Benchmark for SiP2 (Pbam)

Band gap: measured: 1.89 eV (optical gap, 300 K, optical absorption) | calculated: rev-vdW-DF2 0.64 eV; vdW-DF2 0.91 eV; PBE+D3(BJ) 0.61 eV; r²SCAN+D3(BJ) 0.84 eV; HSE06 hybrid DFT 1.28 eV